cubic K2LiAlF6 (Fm-3m) was studied in r²SCAN, where its atomic volume equals 11.9 Å3/atom. Experiment gives K2LiAlF6 (Fm-3m) a volume of 12.06 Å³/atom (diffraction).
MnFe4Ga (P3m1, No. 156) was studied in r²SCAN, where its mass density equals 8.00 g cm⁻³, its energy relative to the most stable decomposition products equals 111 meV/atom, its cohesive energy E_c equals 4.11 eV per atom and its density of states at the Fermi level equals 0.50 per eV per atom.